First-principles data

AlGaS2Se in Cmc21 (+1.6% biaxial strain in the (010) plane) was studied in DD-r2SCANH, where its calculated smallest direct gap equals 3.658 eV.
Ti<sub>3</sub>Si<sub>4</sub>C<sub>7</sub> in R3m (+2.4% biaxial strain parallel to (0001)) was studied in DFT (r2SCAN), where its strain normal to the (0001) plane equals -1.050 %.
Within AM05, MgGeO<sub>3</sub> in R32 is found to have an electron effective mass of 0.32 electron masses.
Within hybrid DFT (HSE06), RuCo<sub>3</sub>Pt<sub>2</sub>Ni<sub>2</sub> in P-4m2 (4 GPa) is found to have a density of states within about 0.2 eV of the Fermi level of 0.292 states/eV per atom, a spin polarisation near the Fermi level of -13.88 % and a largest spin moment on one atom of 2.236 μB.
SrAg<sub>2</sub>Sn<sub>2</sub> in P4/nmm was studied in DFT (r2SCAN), where its formation energy equals -0.4 eV per atom.
MnFe in P-3m1 was studied in DFT-PBEsol, where its volume equals 10 Å³ per atom.
Within rev-vdW-DF2, AlAsSe in P2<sub>1</sub>/m is found to have a bulk modulus of 21 GPa.
Sc<sub>5</sub>C in R-3m was studied in TM, where its density of states within about 0.2 eV of the Fermi level equals 1.447 states/eV per atom.
NbPt<sub>3</sub> in Pm-3m (at the lattice parameters of NbIr<sub>3</sub>) was studied in DFT (r2SCAN), where its bulk modulus equals 353 GPa.
B<sub>2</sub>PAs in I-42d was studied in hybrid DFT (HSE06), where its elastic Debye temperature equals 856.8 K.
Within DFT-PBEsol, Ni2CuSn in P4/mmm is found to have a volume of 13 Å³ per atom. Experimentally, Ni2CuSn (Fm-3m) has a volume of 13.05 Å³/atom (diffraction).
La<sub>2</sub>W<sub>2</sub>C<sub>3</sub> in C2/m was studied in optPBE-vdW, where its formation energy equals -0.3 eV per atom.
Within DFT-PBEsol, Ca<sub>3</sub>CdS<sub>4</sub> in Pmmm is found to have a formation energy of -1.8 eV per atom.
Rb<sub>3</sub>MnCl<sub>5</sub> in I4/mcm was studied in DFT (r2SCAN), where its shear modulus (Hill average) equals 8.69 GPa, its Young's modulus (Hill average) equals 21.85 GPa, its elastic constant C11 equals 22.31 GPa, its elastic constant C12 equals 8.24 GPa, its elastic constant C13 equals 12.50 GPa and its elastic constant C33 equals 25.30 GPa.
Within r2SCAN+rVV10, Mg<sub>2</sub>Hg<sub>2</sub>Se<sub>3</sub>S in Pm is found to have a calculated smallest direct gap of 0.977 eV.
Within DFT-PBEsol, PbAgTeF in P4/nmm is found to have an electron effective mass of 0.26 electron masses.